DFT results

vdW-DF-cx predicts that BaSrFeBiO6 [F-43m] (remark: not the ground state) has a theoretical band gap of 0.00 eV.

PBE0@PBE gives ordered Ga0.25Al0.75N [Pm] a theoretical band gap of 5.37 eV. In experiments on Ga0.25Al0.75N (alloy, P63mc), the band gap is 5.2 eV (film, doped, 295 K, photoluminescence).

r²SCAN+D3(BJ)-ATM predicts that Nb2Mo2O11 [R-3m] has a mean electron effective mass of 0.70 electron masses.

PET-OMat-S (machine-learned potential) gives SnSi2Ge3 [I-4m2] (+1.5% biaxial strain in the (001) plane, other dimensions held) (remark: without LO-TO splitting) a highest zone-center phonon frequency of 358 cm⁻¹.

GGA-PBEsol gives EuSnO2S [P4/mmm] a net magnetic moment of 1.36 μB per atom.

GGA-PBEsol predicts that Ce3ZrO8 [P4/mmm] (started as P4/mmm) has a volume of 12.5 Å³ per atom.

rev-vdW-DF2 gives ordered Cd0.5Zn0.5Se0.5Te0.5 [Pmm2] (-2% biaxial strain in the (001) plane) (remark: without LO-TO splitting) a highest zone-center phonon frequency of 212 cm⁻¹.

GGA-PBEsol gives TaVS5 [I4mm] a density of 3.011 g/cm³, a mean distance to the nearest neighbour of 2.210 Å, a lattice constant a of 6.248 Å, a lattice constant c of 11.08 Å and a mean distance from the S site to its 2 nearest neighbours of 2.265 Å.

r²SCAN gives B2NP [P3m1] (remark: without LO-TO splitting) a highest zone-center phonon frequency of 968 cm⁻¹.

GGA-PBE predicts that w-boron nitride (at 8 GPa) has a static dielectric constant of 6.7. Measurements on BN (phase not stated) at ambient pressure find a static permittivity of 7.1.

GGA-PBE predicts that MgHf2Nb [Pmm2] (remark: without LO-TO splitting) has a highest zone-center phonon frequency of 259 cm⁻¹.

GGA-PBE predicts that AuZn2Sn2 [Ccc2] has a formation energy of 0.00 eV per atom.